{"compound": "CuFe3O6", "space_group": "C2/m", "method": "r2SCAN+U", "volume [Å³/atom]": 10.7}
{"compound": "F₆HgIn₂Nb", "space_group": "P3̄, No. 147", "method": "r2SCAN+rVV10", "volume [Å³/atom]": 17.4}
{"compound": "Ti4N5", "space_group": "I4/m", "method": "GGA-PBEsol", "volume [Å³/atom]": 10.0}
{"compound": "BiNa₄P₃Zn₄", "space_group": "Amm2, No. 38", "method": "r2SCAN+rVV10", "volume [Å³/atom]": 20.0}
{"compound": "SeTeTh", "space_group": "Pnma, No. 62", "method": "r2SCAN+rVV10", "volume [Å³/atom]": 28.0}
{"compound": "Cs2Si2Se5", "space_group": "C2/c", "method": "r2SCAN+rVV10", "volume [Å³/atom]": 33.7}
{"compound": "Ca₃NNi", "space_group": "Cmcm, No. 63", "method": "r²SCAN", "volume [Å³/atom]": 21.0}
{"compound": "alpha-F₂Pb", "method": "r²SCAN", "volume [Å³/atom]": 16.0, "experimental value": "volume = 16.01 Å³/atom (diffraction)"}
{"compound": "AgLiO₆Ta₂", "space_group": "R3, No. 146", "method": "r2SCAN+rVV10", "volume [Å³/atom]": 11.4}
{"compound": "GaNbTe", "space_group": "P4/nmm", "method": "r²SCAN", "volume [Å³/atom]": 21.6}
{"compound": "NaO₅PTi", "space_group": "Cc, No. 9", "method": "r²SCAN", "volume [Å³/atom]": 11.3}
{"compound": "Cs₂MgSe₂", "space_group": "Ibam, No. 72", "method": "r²SCAN", "volume [Å³/atom]": 37.6}
{"compound": "PtSiZr", "space_group": "F4̄3m, No. 216", "method": "r²SCAN", "volume [Å³/atom]": 19.0, "experimental value": "PtSiZr (Pnma): volume = 16.17 Å³/atom (295 K, diffraction)"}
{"compound": "Bi₂STe₂", "space_group": "R3m, No. 160", "method": "r2SCAN+rVV10", "volume [Å³/atom]": 31.7, "experimental value": "Bi2STe2 (R-3m): volume = 32.29 Å³/atom (diffraction)"}
{"compound": "AgGaTe₂", "space_group": "I4̄2d, No. 122", "method": "HSE", "volume [Å³/atom]": 30.9, "experimental value": "volume = 29.51 Å³/atom (diffraction)"}
{"compound": "ordered K₀.₅Na₀.₅MgF₃", "space_group": "R3, No. 146", "method": "r²SCAN", "volume [Å³/atom]": 12.1}